{"formula": "orthorhombic MoS8W3", "sg": "Imm2", "xc": "LDA", "hole effective mass mh* harmonically averaged over directions [mₑ]": 0.693}
{"formula": "tetragonal As3Be4Rb", "sg": "P4/mmm", "case": "using the CsBe4As3 cell parameters", "xc": "r2SCAN", "hole effective mass mh* harmonically averaged over directions [mₑ]": 0.287}
{"formula": "RbInP", "sg": "C2/m", "xc": "HLE17", "hole effective mass mh* harmonically averaged over directions [mₑ]": 0.579}
{"formula": "hexagonal S2W", "sg": "P-6m2", "case": "at 4.5 gigapascals", "xc": "mTASK", "hole effective mass mh* harmonically averaged over directions [mₑ]": 0.761, "experiment": "S2W (single-layer 2H, P63/mmc): hole mass = 0.45 m_e (monolayer, doped, 85 K, ARPES)"}
{"formula": "ScBiO4", "sg": "Cmmm", "case": "at 4 GPa", "xc": "PBEsol", "hole effective mass mh* harmonically averaged over directions [mₑ]": 1.559}
{"formula": "NiAs-type MgTe", "case": "+1% [1-100] uniaxial strain", "xc": "LDA", "hole effective mass mh* harmonically averaged over directions [mₑ]": 0.275, "strain energy per atom [meV per atom]": 0.494, "tension-positive uniaxial stress [GPa]": 0.622}
{"formula": "zinc-blende CdSe", "sg": "F-43m", "case": "+2.4% biaxial strain in the (110) plane, other dimensions held", "xc": "mBEEF", "hole effective mass mh* harmonically averaged over directions [mₑ]": 0.278, "strain energy per atom [meV per atom]": 8.970, "mean biaxial stress (tension positive) [GPa]": 2.361, "experiment": "unstrained CdSe (P63mc): hole mass = 0.6 m_e"}
{"formula": "Cs2Sr2STe2", "sg": "C2/m", "xc": "AK13", "remark": "doubtful", "hole effective mass mh* harmonically averaged over directions [mₑ]": 3.438}
{"formula": "orthorhombic antiperovskite OSiSr3", "case": "(001) plane strained biaxially by +2.4%, remaining dimensions unchanged", "xc": "PBEsol", "hole effective mass mh* harmonically averaged over directions [mₑ]": 0.210, "strain energy per atom [meV per atom]": 9.458, "mean biaxial stress (tension positive) [GPa]": 2.461}
{"formula": "monoclinic AgInMgTe3", "sg": "Cm", "xc": "PBEsol", "remark": "doubtful", "hole effective mass mh* harmonically averaged over directions [mₑ]": 0.167}
{"formula": "triclinic C54H58Sn2", "sg": "P-1", "xc": "rVV10", "remark": "doubtful", "hole effective mass mh* harmonically averaged over directions [mₑ]": 1.865}
{"formula": "Cd5Hg2Te7", "sg": "R3m", "xc": "HLE16", "hole effective mass mh* harmonically averaged over directions [mₑ]": 0.243}
{"formula": "CuAgAsO3", "sg": "Pc", "xc": "BEEF-vdW", "remark": "doubtful", "hole effective mass mh* harmonically averaged over directions [mₑ]": 3.175}
{"formula": "rhombohedral I2La2Pb", "sg": "R-3m", "case": "(001) plane strained biaxially by +1%, remaining dimensions unchanged", "xc": "PBEsol+D3(BJ)", "hole effective mass mh* harmonically averaged over directions [mₑ]": 0.581}
{"formula": "33R-CSi", "xc": "GFN1-xTB (tight binding)", "hole effective mass mh* harmonically averaged over directions [mₑ]": 0.927, "experiment": "CSi (4H, P63mc): hole mass = 1 m_e (300 K)"}
{"formula": "ZnGaAlS4", "sg": "I-4", "xc": "LDA", "hole effective mass mh* harmonically averaged over directions [mₑ]": 0.467}
{"formula": "monoclinic Br4NbOTl", "sg": "C2", "case": "(010) plane strained biaxially by +1.6%, remaining dimensions unchanged", "xc": "r²SCAN+rVV10", "hole effective mass mh* harmonically averaged over directions [mₑ]": 0.610, "strain energy per atom [meV per atom]": 1.548, "mean biaxial stress (tension positive) [GPa]": 0.643}
{"formula": "trigonal BeCd5Te6", "sg": "P3m1", "case": "(11-20) plane strained biaxially by +2.4%, remaining dimensions unchanged", "xc": "PBEsol", "hole effective mass mh* harmonically averaged over directions [mₑ]": 0.198, "strain energy per atom [meV per atom]": 10.55, "mean biaxial stress (tension positive) [GPa]": 2.206}
{"formula": "trigonal MnO6SeSr", "sg": "P312", "xc": "PBEsol", "hole effective mass mh* harmonically averaged over directions [mₑ]": 3.273, "shear modulus (VRH average) [GPa]": 55.57, "E_VRH [GPa]": 143.7, "elastic stiffness c11 [GPa]": 250.6, "elastic stiffness c12 [GPa]": 108.9, "elastic stiffness c13 [GPa]": 61.41}
{"formula": "orthorhombic CdMg3NaP3", "sg": "Pmm2", "xc": "r2SCAN", "hole effective mass mh* harmonically averaged over directions [mₑ]": 0.491}
{"formula": "orthorhombic CdHgMgTe4Zn", "sg": "Pmm2", "xc": "r2SCAN", "hole effective mass mh* harmonically averaged over directions [mₑ]": 0.243}
{"formula": "orthorhombic O4SeTe", "sg": "Ima2", "case": "(100) plane strained biaxially by -4.5%, remaining dimensions unchanged", "xc": "PBEsol", "hole effective mass mh* harmonically averaged over directions [mₑ]": 1.137, "strain energy per atom [meV per atom]": 16.05, "mean biaxial stress (tension positive) [GPa]": -3.917}
{"formula": "tetragonal AlMg2NaSe4", "sg": "I-42m", "xc": "r2SCAN", "remark": "doubtful", "hole effective mass mh* harmonically averaged over directions [mₑ]": 1.643}
{"formula": "orthorhombic Al3AsN2", "sg": "Cmc2_1", "case": "biaxial ε∥ = +0.75%, (001) plane", "xc": "r2SCAN", "remark": "doubtful", "hole effective mass mh* harmonically averaged over directions [mₑ]": 1.029}
{"formula": "trigonal NiO4Pt", "sg": "P-3m1", "xc": "TM", "remark": "doubtful: the gap is so narrow that the bands may be inverted", "hole effective mass mh* harmonically averaged over directions [mₑ]": 2.489}
{"formula": "gray Se", "case": "sheared by +1.5% between the [11-20] and [0001] axes", "xc": "PBEsol", "remark": "doubtful", "hole effective mass mh* harmonically averaged over directions [mₑ]": 0.488, "experiment": "unstrained Se (trigonal, P3121): hole mass = 1.4 m_e (density-of-states)"}
{"formula": "orthorhombic Hg2MgTe5Zn2", "sg": "Imm2", "xc": "AM05", "hole effective mass mh* harmonically averaged over directions [mₑ]": 0.167}
{"formula": "CH6F6N3Sb", "sg": "R-3m", "xc": "LDA", "remark": "doubtful", "hole effective mass mh* harmonically averaged over directions [mₑ]": 6.314}
{"formula": "tetragonal HfO4Sn", "sg": "P-4m2", "case": "at 9 gigapascals", "xc": "PBEsol", "hole effective mass mh* harmonically averaged over directions [mₑ]": 1.460}
{"formula": "monoclinic Hf2S5SeTi", "sg": "Cm", "xc": "rev-vdW-DF2", "hole effective mass mh* harmonically averaged over directions [mₑ]": 0.333}
{"formula": "C12H8N2O4", "sg": "P-1", "case": "at 1 GPa", "xc": "r²SCAN+D4", "remark": "doubtful", "hole effective mass mh* harmonically averaged over directions [mₑ]": 4.944}
{"formula": "orthorhombic LiO3Ta", "sg": "Pnma", "case": "at 3 gigapascals", "xc": "GLLB-SC", "hole effective mass mh* harmonically averaged over directions [mₑ]": 3.756}